Calculated properties

c-BN; AM05 (remark: without LO-TO splitting); highest zone-center phonon frequency: 1053 cm⁻¹ [expt.: highest zone-centre phonon = 1055 cm⁻¹ (zinc blende, UV Raman)]
ordered In0.5Ga0.5I3 [C2, No. 5]; optB88-vdW (remark: without LO-TO splitting); highest zone-center phonon frequency: 161 cm⁻¹
Au1 Pd1 Ru1 V1 [Pmmm, No. 47]; PET-OMat-S (machine-learned potential) (remark: without LO-TO splitting); highest zone-center phonon frequency: 210 cm⁻¹
Pb1 Pd1 S4 [C2/m, No. 12], on the lattice of PdSnS4; rVV10 (remark: without LO-TO splitting); highest zone-center phonon frequency: 305 cm⁻¹
CdAl4As4Te [R3m]; r2SCAN (remark: without LO-TO splitting); highest zone-center phonon frequency: 372 cm⁻¹
ordered SrHg2Al0.5In0.5Si [C2, No. 5]; PET-MAD-S 1.6 (machine-learned potential) (remark: without LO-TO splitting); highest zone-center phonon frequency: 303 cm⁻¹
Cu2 In1 S1 Sc1 Se3 [P1, No. 1]; HSE06 (remark: without LO-TO splitting); highest zone-center phonon frequency: 344 cm⁻¹
ZrS3 [P21/m], -1.5% uniaxial strain along [010]; rVV10 (remark: without LO-TO splitting); highest zone-center phonon frequency: 498 cm⁻¹ [expt.: unstrained ZrS3 (ZrSe3 type, P21/m): highest zone-centre phonon = 530 cm⁻¹ (Ag mode, S-S pair stretch, Raman)]
SrPt3Sn2 [P6/mmm]; PET-MAD-S 1.6 (machine-learned potential) (remark: without LO-TO splitting); highest zone-center phonon frequency: 208 cm⁻¹
ordered Hf0.5Ti0.5Au [P4mm, No. 99], at 2.5 GPa; r2SCAN (remark: without LO-TO splitting); highest zone-center phonon frequency: 260 cm⁻¹
Br1 Cl3 I8 [P1, No. 1], -1.5% biaxial strain in the (100) plane; r2SCAN+D3(BJ) (remark: without LO-TO splitting); highest zone-center phonon frequency: 313 cm⁻¹
Al2 Co3 Ge2 [Immm, No. 71]; PET-OMat-S (machine-learned potential) (remark: without LO-TO splitting); highest zone-center phonon frequency: 371 cm⁻¹